Co2P (cobalt phosphide) (space group Fm-3m) by PBEsol (remark: without LO-TO splitting) => highest phonon wavenumber at q = 0 (without LO–TO splitting) 419 1/cm
CuAu-ordered AlInAs2 (space group P-4m2), +1.6% uniaxial strain along [110] by PBEsol (remark: without LO-TO splitting) => highest phonon wavenumber at q = 0 (without LO–TO splitting) 341 1/cm
RbCsGeI6 (space group F-43m), lattice fixed to that of CsRbSnI6 by PBE (remark: without LO-TO splitting) => highest phonon wavenumber at q = 0 (without LO–TO splitting) 153 1/cm
ferroelectric TaLiO3, ε_biax = +1.2% in the (0001) plane by PBE (remark: without LO-TO splitting) => highest phonon wavenumber at q = 0 (without LO–TO splitting) 881 1/cm
CdAl2SnO6 (space group P-3m1), +1.5% biaxial strain in the (0001) plane, other dimensions held by rev-vdW-DF2 (remark: without LO-TO splitting) => highest phonon wavenumber at q = 0 (without LO–TO splitting) 824 1/cm
GaIn3Se3S (space group P3m1), 2 GPa by rVV10 (remark: without LO-TO splitting) => highest phonon wavenumber at q = 0 (without LO–TO splitting) 270 1/cm
LaYO3 (lanthanum yttrium oxide) (space group P3m1) by SevenNet-l3i5 (machine-learned potential) (remark: without LO-TO splitting) => highest phonon wavenumber at q = 0 (without LO–TO splitting) 475 1/cm
B1-MoN by optB88-vdW (remark: without LO-TO splitting) => highest phonon wavenumber at q = 0 (without LO–TO splitting) 95 1/cm
B2 AlCo (space group Pm-3m) by r²SCAN (remark: without LO-TO splitting) => highest phonon wavenumber at q = 0 (without LO–TO splitting) 350 1/cm
In2AsSb (space group P-4m2) by PET-MAD-S 1.6 (machine-learned potential) (remark: without LO-TO splitting) => highest phonon wavenumber at q = 0 (without LO–TO splitting) 198 1/cm
CrMoO6 (space group P4mm) by r²SCAN (remark: without LO-TO splitting) => highest phonon wavenumber at q = 0 (without LO–TO splitting) 1063 1/cm
InGaSb2 (space group P3m1), +2% uniaxial strain along [11-20] by PET-OMat-S (machine-learned potential) (remark: without LO-TO splitting) => highest phonon wavenumber at q = 0 (without LO–TO splitting) 189 1/cm
ordered W0.5Mo0.5S2 (space group P-6m2), (0001) plane strained biaxially by +2%, remaining dimensions unchanged by PBE+D3(BJ) (remark: without LO-TO splitting) => highest phonon wavenumber at q = 0 (without LO–TO splitting) 457 1/cm
NiAs-type ScTe (space group P63/mmc), +1% biaxial strain in the (0001) plane by PET-OMat-S (machine-learned potential) (remark: without LO-TO splitting) => highest phonon wavenumber at q = 0 (without LO–TO splitting) 216 1/cm
CaHfPd4P4 (calcium hafnium palladium phosphide) (space group C2/m) by MACE-MPA-0 (machine-learned potential) (remark: without LO-TO splitting) => highest phonon wavenumber at q = 0 (without LO–TO splitting) 421 1/cm
ScYSi2O7 (space group C2) by PBE (remark: without LO-TO splitting) => highest phonon wavenumber at q = 0 (without LO–TO splitting) 1026 1/cm
ordered Zr0.5Ti0.5O2 (space group P-4m2), 12 GPa by PBEsol (remark: without LO-TO splitting) => highest phonon wavenumber at q = 0 (without LO–TO splitting) 713 1/cm [measured: Zr0.5Ti0.5O2 (zirconium titanate, Zr/Ti disordered, Pbcn) at ambient pressure: highest zone-centre phonon = 790 cm⁻¹ (powder, Raman spectroscopy)]
AuBiSn2O6 (space group Pmm2) by MACE-MPA-0 (machine-learned potential) (remark: without LO-TO splitting) => highest phonon wavenumber at q = 0 (without LO–TO splitting) 675 1/cm
YTaO4 (yttrium tantalum oxide) (space group P2/c) by LDA (remark: without LO-TO splitting) => highest phonon wavenumber at q = 0 (without LO–TO splitting) 815 1/cm [measured: highest zone-centre phonon = 818 cm⁻¹ (M' (modified monoclinic), powder, Raman-active modes only, Raman spectroscopy)]
Ti2MoIr intermetallic (space group Fm-3m) by PBEsol (remark: without LO-TO splitting) => highest phonon wavenumber at q = 0 (without LO–TO splitting) 280 1/cm
chalcopyrite SnZnSb2, +1.6% axial strain along [001] at fixed cross-section by BLYP+D3 (remark: doubtful: the differences between the cells may be largely numerical noise or rounding; without LO-TO splitting) => highest phonon wavenumber at q = 0 (without LO–TO splitting) 199 1/cm
cubic TiBaO3 by PET-MAD-S 1.6 (machine-learned potential) (remark: without LO-TO splitting) => highest phonon wavenumber at q = 0 (without LO–TO splitting) 459 1/cm [measured: TiBaO3 (tetragonal perovskite, P4mm): highest zone-centre phonon = 520 cm⁻¹ (powder, 300 K, Raman spectroscopy)]
hcp Re by r²SCAN (remark: without LO-TO splitting) => highest phonon wavenumber at q = 0 (without LO–TO splitting) 114 1/cm
YInO3 (space group R32) by MACE-MPA-0+D3(BJ) (machine-learned potential) (remark: without LO-TO splitting) => highest phonon wavenumber at q = 0 (without LO–TO splitting) 571 1/cm [measured: YInO3 (P63cm): highest zone-centre phonon = 611 cm⁻¹ (powder, 295 K, Raman)]
Sr2SnPbO6 (space group Fm-3m) by MACE-MPA-0+D3(BJ) (machine-learned potential) (remark: without LO-TO splitting) => highest phonon wavenumber at q = 0 (without LO–TO splitting) 771 1/cm
Au2O3I (space group R-3m) by SevenNet-0 (machine-learned potential) (remark: without LO-TO splitting) => highest phonon wavenumber at q = 0 (without LO–TO splitting) 461 1/cm
Ti4C3N (space group Pm-3m), uniaxial strain ε = +3% along [001] by PBEsol (remark: without LO-TO splitting) => highest phonon wavenumber at q = 0 (without LO–TO splitting) 618 1/cm
CdGeTi2O6 (space group R3) by SevenNet-l3i5 (machine-learned potential) (remark: without LO-TO splitting) => highest phonon wavenumber at q = 0 (without LO–TO splitting) 651 1/cm
Ta2CS (space group Amm2) by MACE-MPA-0 (machine-learned potential) (remark: without LO-TO splitting) => highest phonon wavenumber at q = 0 (without LO–TO splitting) 559 1/cm
Nb2CrSi6 (space group C222) by PET-OMat-S (machine-learned potential) (remark: without LO-TO splitting) => highest phonon wavenumber at q = 0 (without LO–TO splitting) 434 1/cm
Zn2NCl (space group P3m1), ε_biax = +1% in the (0001) plane by LDA (remark: without LO-TO splitting) => highest phonon wavenumber at q = 0 (without LO–TO splitting) 626 1/cm
Ga4TeSe2S (space group P3m1), ε_biax = -1.5% in the (0001) plane by PBE+D3(BJ) (remark: without LO-TO splitting) => highest phonon wavenumber at q = 0 (without LO–TO splitting) 327 1/cm